## ordered CdS0.875Se0.125 (P3m1, no. 156)
LDA results
formation energy: -0.67 eV/atom

## GaSe, free-standing 2D crystal, +1.5% uniaxial strain along the shortest lattice vector
r²SCAN results
remark: without LO-TO splitting
highest zone-center phonon frequency: 306 cm-1

## ZrTiN2 (P-6m2), +0.75% biaxial strain in the (0001) plane
PBEsol results
density of states within about 0.2 eV of the Fermi level: 0.268 states/eV per atom
energy relative to the unstrained cell: 2.018 meV/atom
mean in-plane stress, positive in tension: 4.535 GPa

## YCoTeO6 (P-31c, no. 163)
PBE+U results
largest spin moment on one atom: 0.000 μB

## ordered YIn0.5Ga0.5S3 (P-6m2, no. 187)
r²SCAN results
calculated smallest direct gap: 0.745 eV

## GeC3O8 (C2, no. 5), under uniaxial strain of +3% in the [100] direction, other dimensions fixed
PBEsol results
calculated band gap: 4.14 eV

## ordered GaP0.25As0.75 (I-42m, no. 121), (001) in-plane biaxial strain of -3%
HSE06@PBE results
calculated smallest direct gap: 1.385 eV
experiment: GaP0.25As0.75 (alloy, F-43m): band gap 1.72 eV (film, photoluminescence)

## monoclinic ZrO2
MACE-MPA-0 (machine-learned potential) results
volume: 12.3 Å³/atom
experiment: volume 11.70 Å³/atom (diffraction)

## In2GaP3 (Imm2, no. 44), -1.6% strain applied along the [001] axis
rSCAN results
calculated band gap: 1.31 eV

## AuAlPCl (R3m, no. 160)
r2SCAN+D3(BJ) results
density of states within about 0.2 eV of the Fermi level: 0.218 states/eV per atom
mean Fermi velocity: 4.539 10⁵ m/s

## Ge2Si3C3Sn2 (R3m, no. 160), (0001) in-plane biaxial strain of +1%
PBEsol results
lattice constant a: 3.626 Å
lattice constant c: 44.47 Å
density: 4.949 g/cm³
mean distance to the nearest neighbour: 2.101 Å
shortest distance from Sn to its first shell of neighbours: 2.183 Å
longest distance from Sn to its first shell of neighbours: 2.213 Å

## NaFe2Ge3O9 (P-1, no. 2)
PBE+U results
net magnetic moment: 0.07 μB/atom